First-principles data

AlGeSiO6 [P2, no. 3] / PET-OMAD-S (machine-learned potential) / mean atomic volume 16.0 Å3/atom
MnNiS2 [Fd-3m, no. 227] / LDA / mean atomic volume 13.1 Å3/atom
ZrMoN2 [P-6m2, no. 187] / RPBE / mean atomic volume 11.2 Å3/atom
simple cubic Bi [Pm-3m] / r2SCAN / mean atomic volume 34.3 Å3/atom; vs experiment: Bi (R-3m): volume 35.39 Å³/atom (diffraction)
WReO6 [P4/mmm, no. 123] / SevenNet-0 (machine-learned potential) / mean atomic volume 14.0 Å3/atom
Sb2FeNiS2 [Pm, no. 6] / PET-OMat-S (machine-learned potential) / mean atomic volume 17.7 Å3/atom
Ga2AlAs3 [P3m1], +2% uniaxial strain along [11-20] / LDA / mean atomic volume 22.8 Å3/atom
Ag (metallic silver) [R-3m, no. 166], +3% uniaxial strain along [1-100] / r2SCAN / mean atomic volume 17.5 Å3/atom; vs experiment: unstrained Ag (Fm-3m): volume 17.05 Å³/atom (293 K, diffraction)
WN (tungsten mononitride) [P63mc, no. 186], +2.4% biaxial strain in the (10-10) plane / PBEsol / mean atomic volume 11.8 Å3/atom; vs experiment: unstrained WN (P-6m2): volume 10.23 Å³/atom (diffraction)
KLaSn2O6 [I-42m, no. 121] / PBEsol / mean atomic volume 13.2 Å3/atom
AgInAsCl [I212121, no. 24], -1% biaxial strain in the (001) plane / SevenNet-0+D3(BJ) (machine-learned potential) (remark: doubtful: it relaxed to a cell whose proportions differ from the given one's by over 8%) / mean atomic volume 27.5 Å3/atom
HfNb2TiC4 [C2/m], +1.2% biaxial strain in the (001) plane / PBEsol / mean atomic volume 11.2 Å3/atom